DFT results

We ran r2SCAN+rVV10 on rhombohedral Rb4La3UTe8 (R-3m, rhombohedral) and found that its atomic volume is 40.1 Å³ per atom.

When KNiGa2(PO4)3·2H2O (C2/c) is measured, the volume is 11.28 Å³/atom (150 K, diffraction). We ran r2SCAN+U on KNiGa2(PO4)3·2H2O (C2/c) and found that its atomic volume is 11.3 Å³ per atom.

We ran r2SCAN+rVV10 on monoclinic KLu5S8 (C2/m, monoclinic) and found that its atomic volume is 24.6 Å³ per atom.

When orthorhombic ZrTi2 (Cmcm, orthorhombic) is calculated with r²SCAN, the atomic volume is 19.4 Å³ per atom.